| compound | symmetry | system | experiment | method | remark | result |
|---|---|---|---|---|---|---|
| GeZrO₄ | Cmmm | +1% [010] uniaxial strain | - | DFT-LDA | - | calculated smallest direct gap 1.287 eV |
| Mo2Se3S | - | sheet | - | r2SCAN meta-GGA | doubtful | ionization potential 5.8 eV |
| Cd4S2SeTe | Pm | at 2 GPa | - | r2SCAN meta-GGA | - | calculated smallest direct gap 0.761 eV |
| NaSrTa₂O₆ | Cmmm | biaxially strained by +2% in the (001) plane | - | PET-OMAD-S (machine-learned potential) | doubtful | volume 13 Å³ per atom |
| BaSrTi₂O₆ | Cm | [100], [010] shear strain component = +1.5% | - | PET-OMat-S (machine-learned potential) | - | energy relative to the unstrained cell 0.089 meV/atom; shear stress 0.114 GPa |
| CrNbS₄ | Cmmm | AFM, alternating (010) planes | - | DFT (PBEsol) | - | density of states within about 0.4 eV of the Fermi level 0.515 states/eV per atom; largest spin moment on one atom 2.110 μB; energy relative to the ferromagnetic start -32.82 meV per Cr atom |
| Hf₄Al₂CN | P3̄m1 | - | - | PET-OMat-S (machine-learned potential) | - | elastic constant C44 99.53 GPa |
| MgZnO2 | P4/mmm | +2% biaxial strain in the (001) plane | - | WC | - | volume 10 Å³ per atom |
| YSn3 | Fm-3m | at 2 GPa | - | PET-OMat-S (machine-learned potential) | without LO-TO splitting | top optical phonon 112 cm⁻¹ |
| CoNiCu₂ | Pmm2 | - | - | DFT (PBE) | - | energy of formation 0.1 eV per atom |
| InTaC₂ | P6₃mc | - | - | PET-OMAD-S (machine-learned potential) | - | elastic constant C44 39.87 GPa; Poisson's ratio (Hill average) 0.364; longitudinal speed of sound in a polycrystal 4.845 km/s; transverse speed of sound in a polycrystal 2.239 km/s; elastic Debye temperature 304.0 K |
| TlGaS₂ | - | isolated sheet, biaxial strain ε∥ = -1% | - | DFT-LDA | - | lowest optical phonon at the zone centre (negative if imaginary) 46.66 cm⁻¹ |
| V2WCN2 | Pm | - | - | r2SCAN meta-GGA | - | density of states within about 0.2 eV of the Fermi level 0.275 states/eV per atom |
| ZrBeSi | P6₃/mmc | biaxially strained by +0.75% in the (101̄0) plane | - | CHGNet 0.3.0 (machine-learned potential) | - | lowest optical phonon at the zone centre (negative if imaginary) 73.24 cm⁻¹ |
| Li3CrAl2O6 | P21/c | - | - | PBE+U | - | volume 11 Å³ per atom |
| K4Pd3CoF12 | P-1 | - | - | r2SCAN meta-GGA | - | largest spin moment on one atom 2.660 μB |
| willemite-II Si3N4 | I-43d | +2% uniaxial strain along [111] | unstrained Si3N4 (P63/m): volume 10.39 Å³/atom (150 K, diffraction) | DFT-LDA | - | volume 10 Å³ per atom |
| PbP | P4/mmm | - | - | DFT (PBE) | - | density of states within about 0.2 eV of the Fermi level 0.558 states/eV per atom |
| HfZr₂TiO₈ | Pm | +0.5% [001] uniaxial strain | - | DFT-LDA | - | mean electron mass 1.06 electron masses |
| Ca₂TiPtO₆ | C2/m | - | - | DFT (PBEsol) | - | energy of formation -2.4 eV per atom |
| rock-salt GeTe | - | - | volume 27.27 Å³/atom (diffraction) | SCAN | - | volume 26 Å³ per atom |
| TaVO₅ | Cmcm | same cell size and shape as TaNbO₅ | - | DFT (PBE) | - | mean distance to the nearest neighbour 1.894 Å; mean distance from the V site to its 5 nearest neighbours 1.876 Å |
| Mg2Mn2AsP | Pnma | - | - | DFT (PBE) | - | lattice constant a 13.28 Å; lattice constant b 3.807 Å; lattice constant c 7.332 Å |
| ordered Sn₀.₂₅Si₀.₇₅ | R3m | - | - | SevenNet-0 (machine-learned potential) | without LO-TO splitting | top optical phonon 398 cm⁻¹ |